First-principles data

When niobium(IV) oxide (NbO2) (C2/m, monoclinic) is calculated with DFT-PBE, the mean atomic volume is 14 Å^3/atom. In the lab, NbO2 (I41/a) shows a volume of 11.72 Å³/atom (diffraction).

When TaV2W3(010) surface (Cmmm, orthorhombic) (4.4 Å film) is calculated with DFT (LDA), the γ_surf is 3.2 J/m2.

We ran revPBE on ZrMoN2(11-20) surface (P-6m2, hexagonal) (5.5 Å film) and found that its average DOS within approximately ±0.2 eV of the Fermi level is 0.276 states/eV per atom.

We ran DFT-PBE on HfWO4(100) surface (P21, monoclinic) (14.9 Å film) and found that its mean NN distance is 2.036 Å, its extent of the slab's atomic coordinates along the surface normal is 14.09 Å and its shortest interatomic contact is 1.903 Å.

We ran PET-MAD-S 1.6+D3(BJ) (machine-learned potential) on a nanosheet of HfTiSiGeTe8 and found that its enthalpy of mixing from the two-dimensional end members HfTiGe2Te8 and HfTiSi2Te8 of the same structure type is 2.115 meV per atom.

We ran BLYP on the (010) surface of diindium trioxide (In2O3) (Pbcn, orthorhombic) (11.0 Å film) and found that its electron affinity χ is 5.7 eV. When In2O3 (Ia-3) is measured, the electron affinity is 4.5 eV.

We ran PBE+D3 on the (110) surface of rock-salt CsF (Fm-3m) (12.8 Å film) and found that its valence band maximum below the vacuum level is 4.5 eV.

We ran DFT-PBEsol on Co2PdNi (Pmmm, orthorhombic) and found that its average DOS within approximately ±0.2 eV of the Fermi level is 1.162 states/eV per atom, its avg. Fermi velocity vF is 2.677 10⁵ m/s, its degree of spin polarisation around EF is -76.22 % and its largest single-site spin moment (m_max) is 1.758 Bohr magnetons.

We ran DFT (LDA) on a substitutional Fe impurity at the Sn site (next to 6 S) in ZrSnS2Se2 (P3m1, trigonal) (1 in 6) (remark: doubtful: the moment doesn't fit the electron count, so bands are partly filled on this k-mesh) and found that its total magnetic moment per cell is 1.56 Bohr magnetons and its largest single-site spin moment (m_max) is 1.428 Bohr magnetons.

When a sheet of Sn2SeTe (P21/m) (1 layer) is calculated with optB86b-vdW, the electron affinity χ is 3.5 eV.

When P substituting for Te (next to 3 Ag and 1 As) in AgCuAs2Te2 (Pmn21) (1 in 8) is calculated with AM05, the average DOS within approximately ±0.4 eV of the Fermi level is 0.252 states/eV per atom.

When a sheet of Cd2AsI (P3m1) (1 layer) is calculated with PBE+D3(BJ)+SOC, the valence band maximum below the vacuum level is 4.1 eV.